First-principles data

crystal & symmetry & case & theory & remark & theoretical minimum direct band gap [eV] & expt. \\
\hline
K2Na2OCl2 & I4/mmm & using the K2Na2OBr2 cell parameters & DFT (PBEsol) & - & 1.152 & - \\
Ga2AlPAs2 & Imm2 & -1% biaxial strain in the (001) plane & mBJ & - & 2.080 & - \\
4H-SiC & - & +1.5% biaxial strain parallel to (0001) & PBEsol+D3 & - & 3.242 & unstrained SiC (3C, F-43m): smallest direct gap = 6.0 eV (298 K) \\
β-Si3N4 & - & under an applied pressure of 9 GPa & r2SCAN0 & - & 7.287 & Si3N4 (c (cubic), Fd-3m) at ambient pressure: band gap = 4.8 eV \\
W2MoO9 & Cmmm & -2.25% biaxial strain parallel to (001) & DFT (LDA) & - & 1.101 & - \\
InBNP & R3m & - & hybrid DFT (HSE06) & - & 0.886 & - \\
ordered Ge0.5Si0.5O2 & Cmmm & +0.75% biaxial strain parallel to (001) & GW (G0W0 from PBE) & - & 4.824 & - \\
Al2ZrO5 & Cmcm & - & DFT (PBEsol) & - & 4.922 & - \\
Hf2PtSnS8 & - & ultrathin sheet & DFT (r2SCAN) & - & 1.627 & - \\
BaS & Pm-3m & - & hybrid DFT (HSE06) & - & 2.461 & BaS (phase not stated): smallest direct gap = 3.94 eV (2 K, at X) \\
HfGeSiO6 & P2 & - & HSE06@PBE & - & 6.369 & - \\
ordered Zr0.25Ti0.75O2 & Cm & under an applied pressure of 10 GPa & hybrid DFT (HSE06) & - & 4.746 & - \\
FeSi-type RuSi & - & - & GW (G0W0 from PBEsol) & doubtful: the step to a band edge, which was taken from another method's bands, may not hold here & 0.530 & band gap = 0.26 eV (electrical transport) \\
AlBN2 & Amm2 & - & hybrid DFT (HSE06) & - & 3.980 & - \\
Sc2GaAlO6 & R3 & -3% biaxial strain parallel to (0001) & MS2 & - & 5.037 & - \\
Pb2TeS & P4/mmm & - & hybrid DFT (HSE06) & - & 0.541 & - \\
LaBiAl2O6 & I-42m & - & HSE06@PBE & - & 4.176 & - \\
AgTlTe & Pnma & - & optB88-vdW & - & 0.685 & - \\
SrSn3O4 & - & ultrathin sheet & HSE06@PBE & - & 2.685 & - \\
SiH & P-3m1 & - & HSE06@PBE & - & 2.872 & - \\
In3Al4P5As2 & Cm & - & HSE06@PBE & - & 1.856 & - \\
LaTiNO2 & Pmma & - & B3LYP & - & 2.207 & - \\
wurtzite GaP & - & ε_[11-20] = +1%, uniaxial & HSE06@PBE & - & 2.049 & GaP (P63mc): band gap = 2.19 eV (nanostructure, film, 10 K, photoluminescence excitation) \\
chalcopyrite CdSiAs2 & - & - & HSE06@PBE & - & 1.320 & band gap = 1.6 eV \\